Pt3Hg (space group Pm-3m), +1.6% biaxial strain in the (111) plane, other dimensions held by DFT-r2SCAN (remark: without LO-TO splitting) -> highest optical phonon frequency at Γ 156 1/cm
anatase TiO2, +2% (001) biaxial strain by DFT-r2SCAN (remark: without LO-TO splitting) -> highest optical phonon frequency at Γ 595 1/cm; vs experiment: unstrained TiO2 (anatase, I41/amd): highest zone-centre phonon = 639 cm⁻¹ (powder, Raman)
HfZr2VSe8 (space group #38) by DFT-PBEsol -> V/N 25.0 A^3/atom
K6Cl5I (space group #65) by DFT-PBEsol -> effective mass of electrons 0.42 m_0
NbSiC2 (space group #156) by SevenNet-0 (machine-learned potential) -> V/N 12.3 A^3/atom
Mg2ZnSTe2 (space group #156) by MACE-MPA-0+D3(BJ) (machine-learned potential) -> V/N 28.5 A^3/atom
SnC (space group #186) by AM05 -> V/N 16.3 A^3/atom
Ag5NS4Cl2 (space group #38) by DFT-PBEsol -> effective mass of electrons 0.26 m_0
BiTaTe4 (space group #187) by PBE+D3(BJ) -> V/N 28.1 A^3/atom
β-NaS, -3% (11-20) biaxial strain by DFT-PBEsol -> calculated minimum vertical band gap 1.245 eV
La2WO6 (space group #148) by DFT-HSE06 -> calculated E_gap 4.29 eV
GeSi2C2Sn (space group Imm2), at 3 GPa by LAK -> DOS within ~0.2 eV of EF 0.227 states/eV per atom
InS, sheet, +0.8% uniaxial strain in its plane, at right angles to a shortest lattice vector by DFT-r2SCAN -> strain energy 0.389 meV atom⁻¹, 2D uniaxial stress σ (positive in tension) 0.473 N/m
Ti2MnFe (space group P4/mmm) by DFT-PBEsol -> magnetic moment per atom 0.13 μB per atom
Li8GeO6 (space group #185) by PBE0@PBE -> calculated E_gap 6.18 eV
BaCaNb2O6 (space group P4/mmm), -0.75% biaxial strain in the (110) plane by DFT-PBEsol (remark: doubtful) -> DOS within ~0.2 eV of EF 0.242 states/eV per atom
RuWCN (space group #187), pressurized to 12 GPa by DFT-r2SCAN -> calculated E_gap 0.00 eV
elpasolite Rb2NaYF6 by DFT-PBE -> Hill-averaged Poisson ratio 0.266, polycrystalline longitudinal elastic wave velocity vl 4.032 km/s, isotropic aggregate VS 2.277 km/s, Debye temperature from elastic constants 286.7 K
SnSiC2 (space group #156) by GW (G₀W₀@PBE) -> calculated E_gap 2.33 eV
Sc3AlIn2N6 (space group C2/m) by DFT (LDA) -> E_form -1.33 eV per atom
Sn (space group Fm-3m), +2.4% uniaxial strain along [111] by GFN1-xTB (tight binding) -> V/N 20.4 A^3/atom; vs experiment: unstrained Sn (I41/amd): volume = 27.05 Å³/atom (diffraction)
PtFeNi2 (space group #160) by PET-OMat-S (machine-learned potential) -> E_form -0.01 eV per atom
LiMgAgSn (space group F-43m) by optB88-vdW -> K0 54 GPa
In4Te2SeS (space group #42), -1% (010) biaxial strain by DFT (LDA) -> V/N 27.4 A^3/atom
ZrSnSe4, sheet, on the lattice of TiSnSe4 by revPBE -> calculated E_gap 0.00 eV
Ag2TaNbO6 (space group R3) by SevenNet-l3i5 (machine-learned potential) -> Hill-averaged shear modulus GH 22.13 GPa, E_VRH 62.78 GPa, C11 185.5 GPa, C12 111.7 GPa, C13 93.60 GPa, C33 187.5 GPa
MnSnNBi (space group #156) by DFT-PBEsol (remark: not the ground state) -> calculated E_gap 0.00 eV
cubic CsMnF3 (space group Pm-3m) by DFT-PBE (remark: not the ground state) -> magnetic moment per atom 1.00 μB per atom
PbZnS2 (space group #166), pressurized to 4 GPa by DFT-PBE -> ΔV/V -5.188 %
LaTi3Si4 (space group Pm), -2.4% biaxial strain in the (010) plane by DFT-r2SCAN -> unit-cell edge length a 5.077 Å, unit-cell edge length b 3.762 Å, length of lattice vector c 7.235 Å, theoretical density 4.748 g/cm^3, mean nearest-neighbour (NN) spacing 2.535 Å, min. Si–1NN distance 2.410 Å
MnP-type FeAs by DFT-PBEsol -> unit-cell edge length a 5.383 Å, unit-cell edge length b 3.220 Å, length of lattice vector c 5.962 Å, theoretical density 8.406 g/cm^3, mean nearest-neighbour (NN) spacing 2.304 Å; vs experiment: a = 5.442, b = 3.373, c = 6.028 Å (orthorhombic MnP-type, 300 K, Pnma setting, diffraction, on the paper's own axes), density = 7.85 g/cm³ (orthorhombic)
MgSnS2, free-standing 2D crystal, +4% uniaxial strain along the shortest lattice vector, other dimensions fixed by PBE+rVV10L -> calculated E_gap 1.36 eV